Computed values

In4Al4As3Sb5 (Pmm2) | PET-OMat-S (machine-learned potential) | E_f: -0.18 eV/atom
PtFeNi6 (Fm-3m) | PET-OMat-S (machine-learned potential) | E_f: -0.07 eV/atom
Mn4Ni3Pd (Im-3m), +3% biaxial strain in the (111) plane, other dimensions held | DFT-LDA | magnetic moment: 0.00 μB/atom
magnesium titanate (I4/mcm) | DFT (PBE) | lowest zone-centre optic mode frequency (negative when imaginary): -254.5 cm^-1
TiHfS2Se2 (P3m1) | DFT-LDA | calculated band gap: 0.00 eV
Al2AsP (P-4m2), -1% uniaxial strain along [110] | hybrid DFT (HSE06) | calculated band gap: 2.02 eV
HZO (Pmmn), +1% uniaxial strain along [100] | SevenNet-0 (machine-learned potential) | volume per atom: 11.5 A^3/atom
CoZnO2 (P3m1) | DFT-LDA | magnetic moment: 0.68 μB/atom
SrNbO2S (P4/mmm) | DFT (PBE) | average DOS within approximately ±0.2 eV of the Fermi level: 0.261 states/eV per atom
Pb2HfTiO6 (P4/mmm) | MACE-MPA-0 (machine-learned potential) | lowest zone-centre optic mode frequency (negative when imaginary): -241.1 cm^-1
NbCu (P4/mmm) | DFT (PBEsol) | compression modulus: 182 GPa
Pb2Si3C3Sn2 (P3m1) | DFT-LDA | average DOS within approximately ±0.2 eV of the Fermi level: 0.368 states/eV per atom
TiAu2 (I4/mmm) | DFT (r2SCAN) | magnetic moment: 0.18 μB/atom
silver tungstate (Fd-3m) | DFT (PBEsol) | compression modulus: 87 GPa
rubidium aluminate (Fd-3m), +1.5% biaxial strain in the (110) plane | DFT (PBE) | mean in-plane stress (negative in compression): 2.731 GPa
Hg2ZnSeTe2 (Imm2) | DFT (PBEsol) | E_f: -0.27 eV/atom
marcasite iron disulfide, +1% biaxial strain in the (001) plane | PET-OMAD-S (machine-learned potential) | volume per atom: 13.2 A^3/atom; vs experiment: unstrained FeS2 (Pnnm): volume 13.61 Å³/atom (diffraction)
ZnCo2Ge (Fm-3m), on the lattice of FeCo2Ge | DFT (PBE) | magnetic moment: 0.02 μB/atom
Y2GaSn2As (Amm2) | PET-MAD-S 1.6 (machine-learned potential) (remark: doubtful: it relaxed to a cell whose proportions differ from the given one's by over 8%) | volume per atom: 23.9 A^3/atom
TaSiCSn (P3m1) | rVV10 | ρ: 8.245 g cm⁻³ | average nearest-neighbor distance: 2.247 Å | cell parameter a: 3.175 Å | lattice parameter c: 23.52 Å | mean first-shell distance at the Ta site: 2.954 Å
CsCuTiN2 (P-4m2) | DFT (PBE) (remark: doubtful: it includes the strain energy of another functional's geometry) | E_f: -0.51 eV/atom
SrCaPt6O8 (Pm-3) | DFT (PBE) | E_f: -1.04 eV/atom
Ge5Si (Imm2), -1% uniaxial strain along [100] | DFT-LDA (remark: without LO-TO splitting) | highest-frequency Γ mode without LO–TO splitting: 399 cm^-1
SnSi4C5 (P3m1), +2% uniaxial strain along [0001] | GFN1-xTB (tight binding) | volume per atom: 11.8 A^3/atom
VW2NbS8 (P3m1) | PBE+D3(BJ) | magnetic moment: 0.08 μB/atom
MnCo2 (P-3m1), +2% uniaxial strain along [1-100] | DFT-LDA | average DOS within approximately ±0.2 eV of the Fermi level: 1.593 states/eV per atom | mean Fermi speed: 2.794 10⁵ m/s | strain energy per atom: 5.439 meV per atom | longitudinal stress in uniaxial tension (+) or compression (−): 8.776 GPa
GeSiO4 (C2), at 12 GPa | DFT-LDA | direction-averaged hole mass m_h (harmonic mean): 2.702 m_0
MgZn3S4 (P3m1) | HSE06@PBE | calculated minimum direct band gap: 3.292 eV; vs experiment: Zn0.75Mg0.25S (alloy, P63mc): band gap 3.95 eV (film, 300 K, optical transmission)
Re4S4Se3Te (P3m1) | PBE+D3(BJ) | average DOS within approximately ±0.4 eV of the Fermi level: 0.775 states/eV per atom | spin polarisation of the electronic states near the Fermi level: 7.98 % | highest spin moment of any atom: 0.364 Bohr magnetons
moissanite-6H (silicon carbide), +2% biaxial strain in the (10-10) plane | GLLB-SC | direction-averaged hole mass m_h (harmonic mean): 0.610 m_0; vs experiment: SiC (6H, P63mc): hole mass 1 m_e (p-type, Hall measurements)
Sc6InAlN8 (P-42m) | DFT (PBEsol) | average electron effective mass: 0.38 m_0
NiHgAsBr (P3m1) | MS2 | calculated band gap: 0.00 eV